Lattice constant a: theory against experiment

ZrPo (P63/mmc)
- lab: 4.031 Å
- calculated, r2SCAN meta-GGA: 3.812 Å

sulvanite Cu3VS4
- lab: 5.398 Å (cubic)
- lab: 5.391 Å (diffraction)
- calculated, DFT-LDA: 5.243 Å
- calculated, DFT (PBE): 5.435 Å
- calculated, r2SCAN meta-GGA: 5.377 Å
- calculated, PBE0: 5.452 Å
- calculated, DFT (PBEsol): 5.322 Å

Fe5B2P (I4/mcm)
- lab: 5.482 Å (Cr5B3 type, X-ray diffraction)
- lab: 5.487 Å (tetragonal Cr5B3 type, 300 K, powder XRD)
- lab: 5.477 Å (tetragonal Cr5B3 type, 20 K, powder XRD)
- lab: 5.488 Å (tetragonal)
- calculated, DFT (PBEsol): 5.39 Å

RbCeSe2 (R-3m)
- lab: 4.387 Å (153 K, X-ray diffraction)
- calculated, DFT (PBEsol): 4.328 Å

FeSb2O4 (P42/mbc)
- lab: 8.616 Å (powder)
- calculated, DFT (PBE): 8.702 Å
- calculated, LAK: 8.789 Å
- calculated, r2SCAN meta-GGA: 8.658 Å
- calculated, r²SCAN0: 8.645 Å
- calculated, HSE06 hybrid DFT: 8.712 Å

C6H8FNO2 (P41)
- lab: 6.596 Å (150 K, diffraction)
- calculated, HSE06+D3: 6.55 Å

wurtzite ZnS (P63mc)
- lab: 3.811 Å (wurtzite, 300 K)
- lab: 3.82 Å (wurtzite, 300 K)
- calculated, PBE0: 3.831 Å
- calculated, DFT-LDA: 3.739 Å
- calculated, HSE06 hybrid DFT: 3.834 Å
- calculated, DFT (PBEsol): 3.783 Å
- calculated, DFT (PBE): 3.846 Å

Fe2TlS2 (I4/mmm)
- lab: 3.755 Å (X-ray diffraction)
- calculated, r2SCAN meta-GGA: 3.652 Å
- calculated, DFT (PBEsol): 3.632 Å